Within DFT-PBEsol, CaCN2 (space group R-3m) (at 5 GPa) (remark: without LO-TO splitting) is found to have a highest Γ-point phonon frequency of 2096 cm^-1. In the lab, CaCN2 (R-3m) at ambient pressure shows a highest zone-centre phonon of 2031 cm⁻¹ (powder, IR absorption).

AlMoC2 (space group P-6m2, no. 187) was studied in DFT-PBEsol (remark: without LO-TO splitting), where its highest Γ-point phonon frequency equals 693 cm^-1.

Within DFT-PBEsol, ScYN2 (space group P4/nmm, no. 129) (remark: without LO-TO splitting) is found to have a highest Γ-point phonon frequency of 610 cm^-1.

Li2RhAl (space group F-43m, no. 216) was studied in DFT-PBEsol (remark: without LO-TO splitting), where its highest Γ-point phonon frequency equals 454 cm^-1.

Within DFT-PBEsol, Mg3Sb2 (space group P-3m1, no. 164) (+3% biaxial strain in the (0001) plane) (remark: without LO-TO splitting) is found to have a highest Γ-point phonon frequency of 232 cm^-1.

Within PET-MAD-S 1.6 (machine-learned potential), TiCuAl2 (space group P3m1) (remark: without LO-TO splitting) is found to have a highest Γ-point phonon frequency of 348 cm^-1.

TiVSi2 (space group P4/mmm) was studied in DFT (LDA) (remark: without LO-TO splitting), where its highest Γ-point phonon frequency equals 452 cm^-1.

B3N2P (space group Imm2, no. 44) was studied in PET-OMAD-S (machine-learned potential) (remark: without LO-TO splitting), where its highest Γ-point phonon frequency equals 1007 cm^-1.

MgCuO2 (space group P-4m2, no. 115) was studied in DFT-PBEsol (remark: without LO-TO splitting), where its highest Γ-point phonon frequency equals 548 cm^-1.

fluorite CaF2 (-1% biaxial strain in the (111) plane) was studied in DFT-PBEsol (remark: without LO-TO splitting), where its highest Γ-point phonon frequency equals 326 cm^-1. In the lab, unstrained CaF2 (fluorite, Fm-3m) shows a highest zone-centre phonon of 320 cm⁻¹ (Raman spectroscopy).

VAlN2 (space group P-4m2, no. 115) was studied in MACE-MPA-0 (machine-learned potential) (remark: without LO-TO splitting), where its highest Γ-point phonon frequency equals 602 cm^-1.

Within DFT-PBEsol, LiPd2Pb (space group Fm-3m) (remark: without LO-TO splitting) is found to have a highest Γ-point phonon frequency of 324 cm^-1.

Within DFT-PBEsol, Heusler YAu2In (space group Fm-3m) (remark: without LO-TO splitting) is found to have a highest Γ-point phonon frequency of 152 cm^-1.

rock-salt TaC (+0.5% biaxial strain in the (001) plane) was studied in SevenNet-l3i5 (machine-learned potential) (remark: without LO-TO splitting), where its highest Γ-point phonon frequency equals 504 cm^-1.

Rb2PdC2 (space group P-3m1, no. 164) was studied in DFT-PBEsol (remark: without LO-TO splitting), where its highest Γ-point phonon frequency equals 1823 cm^-1. In the lab, it shows a highest zone-centre phonon of 1842 cm⁻¹ (powder, Raman).

Within PET-OMAD-S (machine-learned potential), RhAl3 (space group P-6m2) (remark: without LO-TO splitting) is found to have a highest Γ-point phonon frequency of 348 cm^-1.

Within DFT-PBE, NaCl (remark: without LO-TO splitting) is found to have a highest Γ-point phonon frequency of 152 cm^-1. Measurements on NaCl (Fm-3m) find a highest zone-centre phonon of 164 cm⁻¹ (film, far-infrared transmission).

Within DFT (r2SCAN), CuPt (space group P-6m2) (remark: without LO-TO splitting) is found to have a highest Γ-point phonon frequency of 235 cm^-1.

hexagonal ZnS (+1% uniaxial strain along [0001], other dimensions held) was studied in PET-OMat-S (machine-learned potential) (remark: without LO-TO splitting), where its highest Γ-point phonon frequency equals 314 cm^-1. In experiments on unstrained ZnS (F-43m), the highest zone-centre phonon is 277 cm⁻¹ (Raman scattering at room temperature).

Within DFT-PBE, CuY (space group Pm-3m) (remark: without LO-TO splitting) is found to have a highest Γ-point phonon frequency of 139 cm^-1.

Sr2ZnN2 (space group I4/mmm, no. 139) (+2.25% biaxial strain in the (001) plane) was studied in DFT-PBEsol (remark: without LO-TO splitting), where its highest Γ-point phonon frequency equals 671 cm^-1.

Ti2NbCN2 (space group I4/mmm) was studied in DFT (r2SCAN) (remark: without LO-TO splitting), where its highest Γ-point phonon frequency equals 638 cm^-1.

hcp Ti (-2.4% biaxial strain in the (0001) plane) was studied in DFT (r2SCAN) (remark: without LO-TO splitting), where its highest Γ-point phonon frequency equals 179 cm^-1.

Within DFT (r2SCAN), B32 NaIn (+2.4% biaxial strain in the (001) plane, other dimensions held) (remark: without LO-TO splitting) is found to have a highest Γ-point phonon frequency of 165 cm^-1.

Within PET-OMAD-S (machine-learned potential), delafossite CuGaO2 (space group R-3m) (at 2.5 GPa) (remark: without LO-TO splitting) is found to have a highest Γ-point phonon frequency of 710 cm^-1. In the lab, CuGaO2 (rhombohedral delafossite, R-3m) at ambient pressure shows a highest zone-centre phonon of 729 cm⁻¹ (Raman spectroscopy).

Within PBE+D3(BJ), CdCl2 (space group R-3m) (remark: without LO-TO splitting) is found to have a highest Γ-point phonon frequency of 224 cm^-1.

Within DFT-PBEsol, RuSe2 (space group Pa-3, no. 205) (at 3 GPa) (remark: without LO-TO splitting) is found to have a highest Γ-point phonon frequency of 292 cm^-1.

TaWMo2 (space group Cmm2, no. 35) was studied in PET-OMAD-S (machine-learned potential) (remark: without LO-TO splitting), where its highest Γ-point phonon frequency equals 243 cm^-1.

RuTaAl2 (space group I4/mmm) (on the lattice of TiTaAl2) was studied in PET-OMAD-S (machine-learned potential) (remark: without LO-TO splitting), where its highest Γ-point phonon frequency equals 310 cm^-1.

Within DFT-PBEsol, rutile MgF2 (at 9 GPa) (remark: without LO-TO splitting) is found to have a highest Γ-point phonon frequency of 567 cm^-1. In experiments on MgF2 (rutile, P42/mnm) at ambient pressure, the highest zone-centre phonon is 511.2 cm⁻¹ (single crystal, 300 K, Raman spectroscopy).

Within DFT-PBEsol, MgCdTe2 (space group P-4m2) (remark: without LO-TO splitting) is found to have a highest Γ-point phonon frequency of 257 cm^-1.

Within PET-OMAD-S (machine-learned potential), TiTaAg2 (space group P-6m2, no. 187) (remark: without LO-TO splitting) is found to have a highest Γ-point phonon frequency of 210 cm^-1.